crystal	symmetry	system	method	result	experiment
ilmenite TiFeO3	R-3	-	PBEsol	lattice constant a 5.024 Å; lattice constant c 13.88 Å	a = 5.087, c = 14.092 Å (ilmenite, powder, hexagonal setting)
ruthenium	Fm-3m	-	PBEsol	lattice constant a 3.768 Å; density 12.55 g/cm³; mean distance to the nearest neighbour 2.664 Å; shortest distance between two atoms 2.664 Å	Ru (hcp, P63/mmc): density = 12.1 g/cm³
gallium antimonide	R3m	zinc at the gallium position (Zn_Ga), under -1.5% of biaxial strain in the (111) plane, 1 in 16	PBE	lattice constant a 4.328 Å; lattice constant c 10.81 Å; mean distance from the doped site to its 4 nearest neighbours 2.628 Å; change in volume per atom -0.275 %	-
silver tetrafluoroaurate	Fmmm	potassium at the silver position (K_Ag), 1 in 4	r²SCAN	lattice constant a 8.158 Å; lattice constant b 8.162 Å; lattice constant c 10.88 Å; mean distance from the doped site to its 8 nearest neighbours 2.636 Å; change in volume per atom 3.363 %	-
Li2TaSbO6	R-3	-	PBE	lattice constant a 5.213 Å; lattice constant c 13.76 Å; density 6.344 g/cm³; mean distance to the nearest neighbour 1.980 Å; shortest distance between two atoms 1.975 Å	-
GeSi7	Pm	-	r²SCAN	lattice constant a 6.364 Å; lattice constant b 3.847 Å; lattice constant c 6.662 Å	-
rhombohedral SbI3	R-3	As substituting for Sb, 1 in 8	r2SCAN+D3(BJ)	lattice constant a 7.409 Å; lattice constant c 20.78 Å; mean distance from the doped site to its 6 nearest neighbours 2.883 Å; change in volume per atom -1.193 %	-
germanium dioxide	P43212	-	PBEsol	lattice constant a 4.954 Å; lattice constant c 7.211 Å; density 3.927 g/cm³; mean distance to the nearest neighbour 1.770 Å; shortest distance between two atoms 1.770 Å	a = 4.99, c = 7.06 Å (α-cristobalite type); GeO2 (α, tetragonal, P42/mnm): density = 6.239 g/cm³ (293 K)
lutetium scandate	P3m1	aluminum at the scandium position (Al_Sc), 1 in 6	LDA	lattice constant a 3.407 Å; lattice constant c 5.564 Å; mean distance from the doped site to its 4 nearest neighbours 1.790 Å; change in volume per atom -0.190 %	-
NiCu	-	(11-20) slab, about 7 Å thick ({110} on the underlying cubic axes)	PBEsol	lattice constant a 4.282 Å; lattice constant b 4.313 Å; mean distance to the nearest neighbour 2.394 Å; height between the outermost atoms 6.136 Å	-
KAgO	I4/mmm	-	PBEsol	lattice constant a 9.755 Å; lattice constant c 5.441 Å	a = 9.925, c = 5.458 Å (diffraction)
ZrO2	-	(010) film, about 8 Å thick	PBE	lattice constant a 5.176 Å; lattice constant b 5.364 Å; mean distance to the nearest neighbour 2.030 Å; height between the outermost atoms 6.870 Å	-
MgCdHg3S5	Imm2	-	r²SCAN	lattice constant a 4.160 Å; lattice constant b 4.160 Å; lattice constant c 29.10 Å; density 5.926 g/cm³; mean distance to the nearest neighbour 2.526 Å; shortest distance between two atoms 2.457 Å	-
Li2AuGa	F-43m	-	r²SCAN	lattice constant a 6.162 Å	a = 6.188 Å
Al2SbBi	R3m	tin at the antimony position (Sn_Sb), 1 in 7	LDA	lattice constant a 4.364 Å; lattice constant c 21.59 Å; mean distance from the doped site to its 4 nearest neighbours 2.617 Å; change in volume per atom 0.114 %	-
In3P2As	P-3m1	-	PBEsol	lattice constant a 3.899 Å; lattice constant c 9.618 Å	-
LaYO3	P3m1	Zr substituting for Y, 1 in 6	PBEsol	lattice constant a 3.767 Å; lattice constant c 5.933 Å; mean distance from the doped site to its 4 nearest neighbours 2.053 Å; change in volume per atom -0.290 %	-
Si	C2/m	-	PBE	lattice constant a 13.90 Å; lattice constant b 3.867 Å; lattice constant c 6.361 Å	-
Ba2AgAuBi2	P-6m2	magnesium at the gold position (Mg_Au), 1 in 4	LDA	lattice constant a 4.895 Å; lattice constant c 8.852 Å; mean distance from the doped site to its 3 nearest neighbours 2.870 Å; change in volume per atom -0.181 %	-
SnSi5	P3m1	gallium at the silicon position (Ga_Si) (site 2 of 5), 20% Ga	r²SCAN	lattice constant a 3.979 Å; lattice constant c 10.01 Å; mean distance from the doped site to its 4 nearest neighbours 2.441 Å	-
WMoS3Te	P3m1	under -1.5% of biaxial strain in the (0001) plane (on the ordered crystal's own axes)	PBE+D3(BJ)	lattice constant a 3.186 Å; lattice constant c 12.53 Å	-
In6SbAs2P3	P31m	-	r²SCAN	lattice constant a 7.429 Å; lattice constant c 7.054 Å	-
Au2AlSn	P-6m2	-	PBEsol	lattice constant a 4.100 Å; lattice constant c 5.569 Å; density 11.05 g/cm³; mean distance to the nearest neighbour 2.706 Å; shortest distance between two atoms 2.666 Å	-
ZrSnSe4	P-3m1	indium at the tin position (In_Sn), 1 in 4	r2SCAN+D3(BJ)	lattice constant a 3.797 Å; mean distance from the doped site to its 6 nearest neighbours 2.740 Å; change in volume per atom -0.104 %	-